Computed values

formula  symmetry  case  theory  remark  result  observed
Mg2SbSe2  P63/mmc  -  LDA  -  mean atomic volume 24.0 Å³/atom  -
sodium carbonate  C2/m  +2% biaxial strain in the (010) plane  GLLB-SC  -  electron effective mass 0.68 m_0  -
CoAuCu  P3m1  at 2.5 GPa  rSCAN  -  electronic density of states near the Fermi level (within about 0.2 eV) 0.586 states/eV per atom; maximum spin magnetic moment on a single atom 2.003 Bohr magnetons  -
PbSn3Se8  Cmmm  -  PBE  doubtful: it includes the strain energy of another functional's geometry  formation energy from the elements -0.08 eV atom⁻¹  -
Mo3NbS5Se3  P3m1  -  rev-vdW-DF2  -  electronic density of states near the Fermi level (within about 0.4 eV) 0.259 states/eV per atom  -
AgAuRe2O8  I-4  -  PBEsol  -  electron effective mass 0.78 m_0  -
TaCu  P4/nmm  -  PBE  without LO-TO splitting  highest Γ-point phonon frequency 194 cm^-1  -
tetragonal zirconia  -  -  PW91  doubtful  hole eff. mass (directional harmonic avg.) 1.497 m_0  -
Ba3ZrTi2O9  Amm2  +2% biaxial strain in the (100) plane  rigid-ion Morse (force field)  doubtful  mean atomic volume 13.9 Å³/atom  -
ScGe2NbO8  I-4  -  MACE-MPA-0 (machine-learned potential)  -  G_Hill 71.88 GPa; isotropic Young's modulus in the Voigt–Reuss–Hill (VRH) scheme 192.0 GPa; elastic stiffness coefficient c11 378.5 GPa; elastic stiffness coefficient c12 153.1 GPa; elastic stiffness coefficient c13 123.2 GPa; elastic stiffness coefficient c33 245.4 GPa  -
orthorhombic yttrium orthoaluminate  -  +2% uniaxial strain along [001], other dimensions held  PBEsol  -  mean nearest-neighbour distance 1.985 Å; d_min(Y–first shell) 2.262 Å; first-shell Y bond distance (max.) 2.598 Å  -
WMoS4  P-6m2  -  optB88-vdW  -  mean atomic volume 18.5 Å³/atom  -
TaNbC2  Cm  -3% uniaxial strain along [100]  PBE  -  mean atomic volume 11.1 Å³/atom  -
ZrTiNb4Si12  P2  -  r2SCAN  -  calculated density 5.295 g/cm^3; mean nearest-neighbour distance 2.568 Å; unit cell dimension a 4.808 Å; unit-cell edge length b 6.625 Å; lattice parameter c 8.346 Å; angle between the a and c axes of the conventional cell 90.08 deg  -
KCaCO3F  P-6m2  +2% biaxial strain in the (0001) plane, other dimensions held  PET-MAD-S 1.6 (machine-learned potential)  -  strain energy 4.883 meV/atom; average of the two in-plane principal stresses (tension taken as positive) 2.602 GPa  -
Zn2Cd2O3S  P4/mmm  -  MACE-MPA-0 (machine-learned potential)  -  frequency of the lowest Γ-point optical mode (negative values denote imaginary frequencies) -154.6 cm^-1  -
NbCo2Al  P4/mmm  -  r2SCAN  -  mean atomic volume 13.2 Å³/atom  -
RhAuGe2  Pmn21  -  PBE  -  calculated density 10.83 g/cm^3; mean nearest-neighbour distance 2.514 Å; unit cell dimension a 3.717 Å; unit-cell edge length b 5.840 Å; lattice parameter c 6.288 Å; mean distance between the rhodium site and the 10 closest atoms 2.778 Å  -
lanthanum ferrite  Pm-3m  -  r2SCAN  doubtful  mean atomic volume 11.7 Å³/atom  LaFeO3 (Pnma): volume 12.14 Å³/atom (275 K, diffraction)
GeTi2O6  C2  -  PBEsol  without LO-TO splitting  highest Γ-point phonon frequency 953 cm^-1  -
In2AlBN4  Cm  -  PBE+D3(BJ)  -  calculated minimum direct band gap 0.738 eV  -
ZrTiO4  Pmma  -1.5% uniaxial strain along [010]  PBEsol  -  unit cell dimension a 3.900 Å; unit-cell edge length b 3.821 Å; lattice parameter c 10.25 Å; calculated density 4.417 g/cm^3; mean nearest-neighbour distance 1.976 Å; d_min(Zr–first shell) 2.005 Å  unstrained ZrTiO4 (orthorhombic, Pbcn): density 5.06 g/cm³
InGa3Sb4  Amm2  -  PET-OMat-S (machine-learned potential)  -  formation energy from the elements -0.12 eV atom⁻¹  -
LiCaAlF6  P-31m  -  HSE06@PBE  -  calculated VBM–CBM gap 4.95 eV  LiCaAlF6 (P-31c): optical gap 10.7 eV (optical absorption edge)
InGaAlSb3  Cm  -  PBE+D3  -  frequency of the lowest Γ-point optical mode (negative values denote imaginary frequencies) 45.84 cm^-1  -
defect chalcopyrite CdAl2Te4  I-4  -  PBE  -  mean atomic volume 33.6 Å³/atom  -
MgSn2ZnO4  P4mm  -  PBE+D3(BJ)  -  formation energy from the elements -1.55 eV atom⁻¹  -
Mg2CdZn3O6  Cm  +0.5% biaxial strain in the (001) plane  PBEsol  -  mean atomic volume 12.5 Å³/atom  -
SrScCu10  P6/mmm  +3% uniaxial strain along [0001]  RPBE  -  electronic density of states near the Fermi level (within about 0.4 eV) 0.494 states/eV per atom; strain energy 5.691 meV/atom; stress along the uniaxial loading direction (positive for tension) 3.739 GPa  -
CdCr4O7  C2/c  -  PBE+U  -  maximum spin magnetic moment on a single atom 2.970 Bohr magnetons  -
NbWHf2Ge8  Pmmm  -  PBEsol  -  calculated density 10.28 g/cm^3; mean nearest-neighbour distance 2.758 Å; unit cell dimension a 3.356 Å; unit-cell edge length b 6.733 Å; lattice parameter c 8.688 Å; mean distance between the hafnium site and the 10 closest atoms 2.873 Å  -
AgInAu2Sn  P3m1  at 4 GPa  revPBE  -  calculated VBM–CBM gap 0.00 eV  -